Computed values

compound & symmetry & system & theory & remark & result & measured \\
\hline
YSc₂GaN₄ & I4̄m2 & - & PET-OMAD-S (machine-learned potential) & without LO-TO splitting & highest optical phonon frequency at Γ 595 cm-1 & - \\
HfAl & P6̄m2 & under uniaxial strain of +1% in the [11̄00] direction & DFT-PBE & - & mean atomic volume 19.7 Å³ per atom & - \\
Fe₃Ni₃Si₂ & Pmmm & +2% (100) biaxial strain & MACE-MPA-0 (machine-learned potential) & - & strain energy per atom 2.911 meV per atom; average in-plane normal stress (+ tensile, − compressive) 2.020 GPa & - \\
RuCoSi₄ & R3̄m & - & WC & - & DOS within ~0.2 eV of EF 0.345 states/eV per atom & - \\
calcium nitride hydride & P3̄m1 & - & PET-OMAD-S (machine-learned potential) & without LO-TO splitting & highest optical phonon frequency at Γ 743 cm-1 & - \\
CaPb3Se2S2 & P4/mmm & - & DFT-PBEsol & - & C44 18.79 GPa & - \\
LuPtSn & P6̄2m & - & SCAN & - & theoretical band-gap energy 0.00 eV & - \\
Ba₂HfTaO₆ & P4/mmm & under uniaxial strain of -2.4% in the [001] direction & DFT-PBE & - & theoretical band-gap energy 0.00 eV & - \\
AuAlCl₄ & R3̄m & - & DFT (LDA) & - & DOS within ~0.2 eV of EF 0.611 states/eV per atom & - \\
cesium silver antimony chloride double perovskite & Fm3̄m & +3% (001) biaxial strain & DFT-PBEsol & without LO-TO splitting & highest optical phonon frequency at Γ 263 cm-1 & unstrained Cs2AgSbCl6 (Fm-3m): highest zone-centre phonon = 288 cm⁻¹ (powder, Raman) \\
SrFeCO₂ & P4/mmm & +1.5% strain along the [001] axis, no transverse cell relaxation & DFT-PBEsol & - & DOS within ~0.2 eV of EF 0.370 states/eV per atom; spin polarization around the Fermi energy -6.93 %; largest single-site spin moment (m_max) 2.158 μB & - \\
rock-salt titanium mononitride & - & - & DFT-PBEsol & - & C44 169.9 GPa; ν_VRH 0.229; longitudinal acoustic velocity (polycrystalline average) 10.14 km/s; isotropic aggregate VS 6.017 km/s; θD from the mean sound velocity 943.7 K & C44 = 163 GPa (cubic), Poisson's ratio = 0.19 (cubic), longitudinal speed of sound = 9.4 km/s (Brillouin scattering), transverse speed of sound = 5.72 km/s (Brillouin scattering), Debye temperature = 636 K (B1, calorimetric, computed per mole of metal atoms, not per mole of all atoms, low-temperature specific heat) \\